[GGA-PBEsol] Al1 Ga2 P3 (P3m1), -2.4% uniaxial strain along [1-100]: lattice constant a = 3.796 Å, lattice constant c = 9.482 Å, density = 3.582 g/cm³, mean distance to the nearest neighbour = 2.340 Å, shortest distance from Ga to its first shell of neighbours = 2.337 Å, longest distance from Ga to its first shell of neighbours = 2.360 Å
[r²SCAN] Ga5PAs4 (R3m), +1.5% biaxial strain in the (0001) plane: lattice constant a = 4.036 Å, lattice constant c = 48.39 Å, density = 4.957 g/cm³, mean distance to the nearest neighbour = 2.435 Å, shortest distance from Ga to its first shell of neighbours = 2.365 Å, longest distance from Ga to its first shell of neighbours = 2.467 Å
[GGA-PBEsol] In2 La1 O6 Sb1 (P3̄m1), at 1.5 GPa: lattice constant a = 3.731 Å, lattice constant c = 12.33 Å, density = 6.551 g/cm³, mean distance to the nearest neighbour = 2.160 Å, shortest distance from In to its first shell of neighbours = 2.090 Å, longest distance from In to its first shell of neighbours = 2.154 Å
[GGA-PBEsol] Al1 Ga1 O3 (Cm), +1.5% biaxial strain in the (001) plane: lattice constant a = 12.22 Å, lattice constant b = 3.028 Å, lattice constant c = 5.695 Å, density = 4.703 g/cm³, mean distance to the nearest neighbour = 1.835 Å, shortest distance from Al to its first shell of neighbours = 1.780 Å
[GGA-PBE] Co1 Ni1 Pt1 (Imm2): lattice constant a = 2.653 Å, lattice constant b = 3.631 Å, lattice constant c = 7.874 Å, density = 13.69 g/cm³, mean distance to the nearest neighbour = 2.568 Å, shortest distance from Pt to its first shell of neighbours = 2.578 Å
[r²SCAN] C3 Nb1 Ta1 W1 (P3m1): lattice constant a = 3.139 Å, lattice constant c = 7.679 Å, density = 12.51 g/cm³, mean distance to the nearest neighbour = 2.207 Å, shortest distance from W to its first shell of neighbours = 2.184 Å, longest distance from W to its first shell of neighbours = 2.204 Å
[rev-vdW-DF2] rock-salt GeSe (Fm-3m): lattice constant a = 5.640 Å, density = 5.614 g/cm³, mean distance to the nearest neighbour = 2.820 Å, shortest distance from Ge to another atom = 2.820 Å; vs expt.: a = 5.73 Å (high-temperature cubic B1); GeSe (orthorhombic, Pnma): density = 5.6 g/cm³ (298 K)
[GGA-PBE] B4 Co1 Fe3 (Pm), -3.6% biaxial strain in the (010) plane: lattice constant a = 3.828 Å, lattice constant b = 3.105 Å, lattice constant c = 5.175 Å, density = 7.281 g/cm³, mean distance to the nearest neighbour = 1.950 Å, shortest distance from B to its first shell of neighbours = 1.848 Å
[GGA-PBEsol] Ta4MoC5 (R-3m), -0.75% biaxial strain in the (10-10) plane: lattice constant a = 3.133 Å, lattice constant c = 37.90 Å, density = 13.69 g/cm³, mean distance to the nearest neighbour = 2.195 Å, shortest distance from Ta to its first shell of neighbours = 2.193 Å, longest distance from Ta to its first shell of neighbours = 2.222 Å
[GGA-PBEsol] Ge1 O6 Sn1 Zn2 (R3), -0.8% biaxial strain in the (0001) plane: lattice constant a = 5.119 Å, lattice constant c = 13.68 Å, density = 6.707 g/cm³, mean distance to the nearest neighbour = 1.937 Å, shortest distance from Zn to its first shell of neighbours = 1.970 Å, longest distance from Zn to its first shell of neighbours = 1.988 Å
[PBE+D3(BJ)] NbW2MoSe8 (Imm2), at 3 GPa: lattice constant a = 3.283 Å, lattice constant b = 24.52 Å, lattice constant c = 5.690 Å, density = 8.613 g/cm³, mean distance to the nearest neighbour = 2.530 Å, shortest distance from Nb to its first shell of neighbours = 2.551 Å
[r²SCAN] Si7 Sn1 (P4̄3m): lattice constant a = 5.578 Å, density = 3.017 g/cm³, mean distance to the nearest neighbour = 2.399 Å, shortest distance from Si to its first shell of neighbours = 2.380 Å, longest distance from Si to its first shell of neighbours = 2.528 Å
[LDA] ReBiO4 (Cmcm), -2% uniaxial strain along [001]: lattice constant a = 3.845 Å, lattice constant b = 15.06 Å, lattice constant c = 5.358 Å, density = 9.830 g/cm³, mean distance to the nearest neighbour = 1.986 Å, shortest distance from Re to its first shell of neighbours = 1.856 Å; vs expt.: ReBiO4 (Cmcm): a = 3.839, b = 14.914, c = 5.534 Å (diffraction, on the paper's own axes)
[GGA-PBEsol] B2 N6 Sc3 Y1 (Cm), -3% biaxial strain in the (100) plane: lattice constant a = 12.37 Å, lattice constant b = 3.526 Å, lattice constant c = 7.791 Å, density = 3.284 g/cm³, mean distance to the nearest neighbour = 1.675 Å, shortest distance from B to its first shell of neighbours = 1.322 Å
[GGA-PBE] YTaO₄ (yttrium tantalate) (P4̄m2), at 6 GPa: lattice constant a = 3.560 Å, lattice constant c = 5.343 Å, density = 8.186 g/cm³, mean distance to the nearest neighbour = 2.099 Å, shortest distance from O to its first shell of neighbours = 2.025 Å, longest distance from O to its first shell of neighbours = 2.559 Å; vs expt.: YTaO4 (phase not stated) at ambient pressure: density = 7.5 g/cm³ (Nb-activated phosphor)
[PBE+U] Ca2 Ni3 O8 V1 (P2/c): lattice constant a = 5.929 Å, lattice constant b = 5.113 Å, lattice constant c = 12.33 Å, β of the conventional cell = 117.5 °